Simulation summary

## Mo2 Si6 W1 (001) (C222), 13.2 Å film
SCAN results
vacuum work function: 4.19 eV

## B1 barium sulfide (110), 15.7 Å film
revPBE+D3 results
conduction band minimum below the vacuum level: 1.18 eV
experiment: BaS (cubic, Fm-3m): electron affinity = 0.84 eV (800 K)

## Ge3 N8 Si3 (C2)
r²SCAN+rVV10 results
theoretical bandgap: 3.54 eV

## Cs1 Rb3 Se6 (Cm)
MACE-MPA-0 (machine-learned potential) results
remark: doubtful: it relaxed to a cell whose proportions differ from the given one's by over 8%
heat of formation: -0.83 eV atom⁻¹

## Ga5AlN6 (P31m), neutral Ga vacancy (site 1 of 2), 36-atom cell, from the pure elements
GGA-PBEsol results
E_form: 7.59 eV

## Ga2TeSe, sheet
GGA-PBEsol results
remark: doubtful
ionization potential (IP): 5.44 eV

## Mg1 O2 Zn1 (010) (Pmc21), 11.2 Å film
GGA-PBEsol results
ionization potential (IP): 5.18 eV

## Al1 Cr1 Mo1 (I4mm)
GGA-PBEsol results
mean density of states in a window of roughly ±0.2 eV centred on E_F: 0.891 states/eV per atom
mean magnitude of the group velocity on the Fermi surface: 2.762 10⁵ m/s
Hill-averaged shear modulus G_H: 95.43 GPa
modulus of elasticity (Hill average): 246.5 GPa
C11: 331.2 GPa
C12: 134.4 GPa

## Au2 Cu2 In1 Sn1 (100) (I4mm), 4.0 Å film
GGA-PBEsol results
surface energy γ: 1.01 J/m²

## Co1 Fe2 Ni1 (110) (P4/mmm), 8.1 Å film
LDA results
vacuum work function: 5.10 eV

## Cr1 Cs3 F12 V2 (Amm2)
r²SCAN results
remark: doubtful: it includes the strain energy of another functional's geometry
heat of formation: -3.21 eV atom⁻¹

## Ti2CN (R-3m), (11-20) surface, 4.5 Å film
r²SCAN+D3(BJ)-ATM results
vacuum work function: 3.84 eV

## Al3 Ga1 O6 (R3), Ge_Ga defect, 1 in 4
GGA-PBE results
theoretical width of the largest electronic gap close to E_F: 3.343 eV
theoretical electronic gap between occupied and empty levels: 0.316 eV
experiment: Al3 Ga1 O6 (alloy, R-3c): band gap = 7.88 eV (film, XPS energy-loss onset)

## SiC (Pm)
GFN1-xTB (tight binding) results
cell volume per atom: 11.8 Å3/atom
experiment: SiC (R3m): volume = 10.33 Å³/atom (diffraction)

## titanium, (10-10)-oriented film, about 13 Å thick, with Al for the outermost Ti
LDA results
mean nearest-neighbour (NN) spacing: 2.646 Å
vertical height h between the lowest and highest atoms: 11.15 Å
d_NN between a substituted site and the rest of the film: 2.793 Å

## ZrTi4N5 (C2/m), neutral Ti vacancy (site 1 of 2), 30-atom cell
r²SCAN results
mean density of states in a window of roughly ±0.4 eV centred on E_F: 0.297 states/eV per atom

## CrOCl, Ni substituting for Cr in a sheet, 1 in 8
GGA-PBEsol results
remark: doubtful
lattice constant a: 3.163 Å
unit-cell edge length b: 3.799 Å
vertical height h between the lowest and highest atoms: 5.048 Å
avg. dopant–NN distance (4 neighbors): 2.092 Å
ΔA_atom/A_atom: -0.809 %

## Cd3 Os4 Si3 (C2/m)
r²SCAN results
lattice constant a: 14.30 Å
unit-cell edge length b: 3.008 Å
lattice parameter c: 7.223 Å

## IrO2, (001) film, about 10 Å thick
GGA-PBE results
vacuum work function: 4.93 eV

## silver bismuth sulfide (11-20) (R-3m), 8.1 Å film
GGA-PBE results
ionization potential (IP): 4.78 eV

## Al1 As1 In1 Sb1 (Pm)
r²SCAN results
lattice constant a: 7.504 Å
unit-cell edge length b: 4.329 Å
lattice parameter c: 7.516 Å

## TaWS4 (Cm)
optB88-vdW results
heat of formation: -1.14 eV atom⁻¹

## Fe4 Mn1 Ta1 (P63mc), Hf_Ta defect, 25% Hf
GGA-PBEsol results
lattice constant a: 4.676 Å
lattice parameter c: 7.595 Å
avg. dopant–NN distance (16 neighbors): 2.783 Å
lattice volume change on a per-atom basis: 1.146 %

## In6Te2Se3S (Cm), sheet, 1 layer
r²SCAN+D3(BJ) results
cleavage energy: 0.22 J/m²

## Cd3Hg2Se5 (I-4m2), (100) surface, 8.7 Å film
GGA-PBEsol results
theoretical bandgap: 0.92 eV

## N3 Nb1 Ti2 (110) (I4/mmm), 4.3 Å film
GGA-PBEsol results
mean density of states in a window of roughly ±0.2 eV centred on E_F: 0.647 states/eV per atom

## GaAlSb2 (Cm)
LDA results
cell volume per atom: 28.0 Å3/atom

## Al8 Ca1 Sr1 Zr2 (R3m), Nb_Zr defect (next to 12 Al, 1 Ca and 3 Zr), 1 in 8
PET-OMat-S (machine-learned potential) results
substitution energy: 0.96 eV

## CuPt-type InAlP2 (11-20), 6.0 Å film
HSE03 results
theoretical bandgap: 1.04 eV
experiment: In0.5Al0.5P (zincblende random alloy, F-43m): smallest direct gap = 2.6 eV (film, low-temperature optical absorption)

## C1 N2 Ti2 Zr1 (11-20) (P3m1), 9.3 Å film
LDA results
mean density of states in a window of roughly ±0.2 eV centred on E_F: 0.447 states/eV per atom

## diamond-cubic Ge (Fd-3m)
LDA results
cell volume per atom: 21.9 Å3/atom
experiment: volume = 22.63 Å³/atom (diffraction)

## Mo1 N2 W1 (11-20) (P3m1), 7.3 Å film
GGA-PBEsol results
mean nearest-neighbour (NN) spacing: 1.978 Å
film thickness measured between the outermost atomic centers: 6.169 Å
closest atom–atom distance: 1.926 Å